Calculated properties

crystal; space group; case; method; remark; result; measured
Au2Ag6As; Immm; in the unit cell of Au2Ag6Sb; r2SCAN; doubtful; mean density of states in a window of roughly ±0.2 eV centred on E_F 0.319 states/eV per atom; -
MnFe; Cmmm; -; PBEsol; doubtful; "mean density of states in a window of roughly ±0.2 eV centred on E_F 0.976 states/eV per atom; max. atomic spin moment m_s 1.423 Bohr magnetons"; -
AgCuZn4; C2/m; -4.5% biaxial strain in the (100) plane, other dimensions held; HSE06; doubtful: it relaxed to a cell whose proportions differ from the given one's by over 8%; "mean density of states in a window of roughly ±0.2 eV centred on E_F 0.173 states/eV per atom; strain energy per atom 42.89 meV per atom; ⟨σ_∥⟩ (tension positive) -11.71 GPa"; -
CaYZn2Ga2; P-3m1; +2% biaxial strain in (0001), no Poisson relaxation; PBEsol; -; "mean density of states in a window of roughly ±0.2 eV centred on E_F 0.395 states/eV per atom; strain energy per atom 7.631 meV per atom; ⟨σ_∥⟩ (tension positive) 3.233 GPa"; -
LuBiO2; R-3m; -; LDA (VWN); -; mean density of states in a window of roughly ±0.2 eV centred on E_F 0.132 states/eV per atom; -
Nb2Mo5; I4/mmm; -; HSE12s; -; mean density of states in a window of roughly ±0.2 eV centred on E_F 0.402 states/eV per atom; -
Co3Pd; Imm2; -; r2SCAN; -; "mean density of states in a window of roughly ±0.2 eV centred on E_F 0.802 states/eV per atom; average Fermi velocity 3.672 10⁵ m/s; spin polarization around the Fermi energy -69.81 %; max. atomic spin moment m_s 1.942 Bohr magnetons"; -
Gd2Cu2In; P4/mbm; -; HSE12s; -; "mean density of states in a window of roughly ±0.2 eV centred on E_F 0.459 states/eV per atom; max. atomic spin moment m_s 7.294 Bohr magnetons"; ordered moment 7 μB (for Gd, 2 K, saturation magnetisation per Gd)
PdZn8; I4/mmm; -; SG4; -; mean density of states in a window of roughly ±0.2 eV centred on E_F 0.240 states/eV per atom; -
Sc4Bi3Se; Cmmm; 4.5 GPa; r2SCAN; -; mean density of states in a window of roughly ±0.2 eV centred on E_F 0.340 states/eV per atom; -
Ta2MoSe4Te2; P3m1; +4.5% biaxial strain in the (0001) plane; rVV10; -; "mean density of states in a window of roughly ±0.2 eV centred on E_F 0.754 states/eV per atom; strain energy per atom 46.67 meV per atom; ⟨σ_∥⟩ (tension positive) 6.192 GPa"; -
CeNi2P2; I4/mmm; (100)-plane biaxial strain: -0.8%; r2SCAN; doubtful: the average over energy may be far from the value at the Fermi level itself, and can even change the other way; mean density of states in a window of roughly ±0.2 eV centred on E_F 0.848 states/eV per atom; -
Cu2NiSn; R3m; 10 GPa; r2SCAN; -; mean density of states in a window of roughly ±0.2 eV centred on E_F 0.376 states/eV per atom; -
Ca2Ir3As4; P4mm; -; r2SCAN; -; mean density of states in a window of roughly ±0.2 eV centred on E_F 0.349 states/eV per atom; -
U2Ta; P6/mmm; -; OFR2; -; "mean density of states in a window of roughly ±0.2 eV centred on E_F 1.446 states/eV per atom; average Fermi velocity 2.226 10⁵ m/s"; -
Mg4LaAl3; P4/mmm; (100)-plane biaxial strain: -1%; PBEsol; -; "mean density of states in a window of roughly ±0.2 eV centred on E_F 0.383 states/eV per atom; strain energy per atom 1.222 meV per atom; ⟨σ_∥⟩ (tension positive) -0.871 GPa"; -
CeSn; Cmcm; on the lattice of CeGa; TM; -; "mean density of states in a window of roughly ±0.2 eV centred on E_F 2.380 states/eV per atom; average Fermi velocity 0.959 10⁵ m/s; spin polarization around the Fermi energy 58.32 %; max. atomic spin moment m_s 0.553 Bohr magnetons"; -
Nb3Ni2; P63/mmc; on the lattice of Nb3Pt2; PBEsol; -; "mean density of states in a window of roughly ±0.2 eV centred on E_F 1.393 states/eV per atom; Voigt–Reuss–Hill shear modulus 27.05 GPa; Young's modulus (Voigt–Reuss–Hill average) 73.26 GPa; stiffness matrix element C11 109.0 GPa; stiffness matrix element C12 75.23 GPa; stiffness matrix element C13 65.70 GPa"; -
U2TlSe6; Immm; (001)-plane biaxial strain: +2.4%; PBEsol+SOC; -; "mean density of states in a window of roughly ±0.2 eV centred on E_F 1.350 states/eV per atom; max. atomic spin moment m_s 1.404 Bohr magnetons; maximum magnitude of the site-projected orbital moment 1.950 Bohr magnetons"; -
SnTe2; P6_3mc; -; LDA; -; mean density of states in a window of roughly ±0.2 eV centred on E_F 0.470 states/eV per atom; -
Ir4NiCu5; P3m1; -; PBEsol; -; "mean density of states in a window of roughly ±0.2 eV centred on E_F 0.960 states/eV per atom; spin polarization around the Fermi energy -4.18 %; max. atomic spin moment m_s 0.487 Bohr magnetons"; -
ZrCu2Pb; P6_3/mmc; -; PBEsol; -; mean density of states in a window of roughly ±0.2 eV centred on E_F 0.306 states/eV per atom; -
IrCu4Ag; P3m1; ε_[11-20] = +1%, uniaxial; BEEF-vdW; doubtful: the average over energy may be far from the value at the Fermi level itself, and can even change the other way; mean density of states in a window of roughly ±0.2 eV centred on E_F 0.561 states/eV per atom; -
NbS2; R-3m; +2.4% biaxial strain in the (0001) plane; GFN1-xTB (tight binding); -; "mean density of states in a window of roughly ±0.2 eV centred on E_F 1.203 states/eV per atom; average Fermi velocity 1.660 10⁵ m/s; strain energy per atom 5.911 meV per atom; ⟨σ_∥⟩ (tension positive) 1.948 GPa"; -